## Zn2Ge3O8 (space group C2/m), (1 0 0) facet, 14.4-Å-thick slab
DFT-HSE06 results
electron affinity (EA): 2.94 eV

## MgZnSSe (space group P63mc), (10-10) surface, 3.5 Å film
DFT-PBEsol results
electron affinity (EA): 3.20 eV

## SnSe (space group P21/m), sheet, 2 layers
DFT-PBEsol results
remark: doubtful: the cells may differ in a second way, such as a distortion that only some of them made, so their differences needn't come from the stated change
electron affinity (EA): 3.63 eV
experimental value: SnSe (orthorhombic (GeS-type, Pnma)): electron affinity = 4.03 eV ((100) face, photoemission plus optical absorption)

## copper silver sulfide (space group Pnma), (1 0 0) facet, 4.0-Å-thick slab
DFT-r2SCAN results
electron affinity (EA): 3.15 eV

## LaCu2F6 (space group C2/m), (0 1 0) facet, 6.1-Å-thick slab
DFT-r2SCAN results
electron affinity (EA): 4.93 eV

## Mg2Sc2MnS6, (110)-oriented slab, thickness: approx. 10 Å, indexing: ordered cell
DFT-r2SCAN results
electron affinity (EA): 3.88 eV

## CdHgAsBr (space group Pmma), sheet, 2 layers
HSE06+D3 results
electron affinity (EA): 4.05 eV

## Sr2PdO4 (space group Pbam), (0 1 0) facet, 4.9-Å-thick slab
DFT-HSE06 results
electron affinity (EA): 2.35 eV

## K2Sn3Te5 (space group C2/m), (100) surface, 13.6 Å film
BEEF-vdW results
electron affinity (EA): 3.71 eV

## LaAsS (space group Pnma), (0 1 0) facet, 7.9-Å-thick slab
HSEsol results
electron affinity (EA): 4.32 eV

## RbKSe5 (space group Cm), (0 1 0) facet, 16.8-Å-thick slab
HISS results
remark: doubtful: the cells may differ in a second way, such as a distortion that only some of them made, so their differences needn't come from the stated change
electron affinity (EA): 2.91 eV

## Ga5AlN3Sb3 (space group Cm), (0 1 0) facet, 16.7-Å-thick slab
TASK results
electron affinity (EA): 3.51 eV

## CsPbAs (space group R3m), (0 1 0) facet, 10.9-Å-thick slab
DFT (LDA) results
electron affinity (EA): 2.69 eV

## Pb2CdSeTe2 (space group C2/m), (110) surface, 12.5 Å film
DFT-PBEsol results
electron affinity (EA): 4.01 eV

## SrHOCl (space group P63mc), (11-20) facet, 10.3-Å-thick slab
r2SCAN+D4 results
electron affinity (EA): 1.19 eV

## MgZn2S2Se (space group Imm2), (1 0 0) facet, 9.7-Å-thick slab
r2SCAN+D3(BJ) results
electron affinity (EA): 3.23 eV